Compound  Space group  Case  observed  Functional  Calculated energy band gap [eV]
A15 Nb3Ir  -  -  band gap = 0 eV (a metal, no gap)  MN15-L  0.0
Ti5Mo  P-3m1, no. 164  lattice parameters set to V5Mo values  -  PBEsol  0.0
C5H4N2O2  P2_1/m, no. 11  P = 1 GPa  -  DD-r2SCANH  6.1
CdI2-type NiO2  -  -  -  r2SCAN+rVV10  1.1
RbMg4P3  R-3m, no. 166  -  -  HSE06  1.9
Lu2Pb2O7  Fd-3m, no. 227  P = 4 GPa  -  HSE06  2.3
VRhTe  F-43m  -  -  r2SCAN  0.0
Ga2SeTe2  Imm2  +2.25% uniaxial strain along [100]  unstrained Ga2SeTe2 (defect zincblende with ordered vacancy planes, F-43m): band gap = 1.22 eV (optical transmission and reflectance)  M06  2.4
Te2SeSO8  Cm, no. 8  +0.5% uniaxial strain parallel to [010]  -  evGW0@r2SCAN  4.7
Zr3VC2P2  P-3m1, no. 164  -  -  HSEsol  0.0
SrTaO2  C2/m, no. 12  lattice parameters set to CaTaO2 values  -  HSE06  0.0
Ru5Ni2Ge4  P3m1, no. 156  lattice parameters set to Co5Ni2Ge4 values  -  r2SCAN  0.0
PdNi4Cu4In3  P3m1, no. 156  -  -  BLYP  0.0
Ge4SeTe3  Pmc21  +1.5% biaxial strain in the (001) plane  -  TM  0.5
U3Sb4  I-43d  +0.8% biaxial strain in the (111) plane  -  PBEsol  0.0
IrAlO4  Pmmm, no. 47  Pmmm-ordered, unlike-pair fraction 50%  -  r2SCAN  0.0